formula & space group & functional & remark & magnetization M [μB per atom] & observed \\
\hline
La3Ir2C2Br2 & Immm & r2SCAN+rVV10 & - & 0.00 & - \\
C1 Fe2 Si1 U1 & Cmcm, No. 63 & DFT-PBEsol & - & 0.15 & - \\
KH2Cl3 & Pmmn & r2SCAN+rVV10 & - & 0.00 & - \\
rhombohedral La$_{2}$CuPdO$_{2}$ & R3m, rhombohedral & DFT-PBE & - & 0.00 & - \\
TlP2ON3 & Ima2 & DFT (r2SCAN) & - & 0.00 & - \\
Fe3ZnN & R-3m & DFT (r2SCAN) & the magnetic order is undecided & 0.00 & Fe3ZnN (Pm-3m): saturation moment per atom = 0.9576 μB (5 K, magnetometry) \\
monoclinic Mg$_{4}$Al$_{3}$Ge$_{4}$ & C2/m, monoclinic & DFT (r2SCAN) & - & 0.00 & - \\
Cs3PtH & Pm-3m & r2SCAN+rVV10 & - & 0.00 & - \\
PaNpCo2 & P2221 & DFT (r2SCAN) & - & 0.00 & - \\
NbTeSe & P3m1 & r2SCAN+rVV10 & - & 0.00 & - \\
rhombohedral KLi$_{3}$(NO$_{3}$)$_{4}$ & R32, rhombohedral & DFT (r2SCAN) & - & 0.00 & - \\
cubic LaLuCo$_{4}$ & F-43m, cubic & DFT (r2SCAN) & the magnetic order is undecided & 0.66 & - \\
tetragonal thallium tetrachloroaurate & I4$_{1}$/a, tetragonal & r2SCAN+rVV10 & - & 0.00 & - \\
rhombohedral bismuth tribromide & R-3, rhombohedral & r2SCAN+D4 & - & 0.00 & - \\
cubic ScMoZn$_{4}$ & F-43m, cubic & DFT (r2SCAN) & - & 0.42 & - \\
monoclinic In$_{2}$ZrS$_{4}$Cl$_{2}$ & C2/m, monoclinic & r2SCAN+rVV10 & - & 0.00 & - \\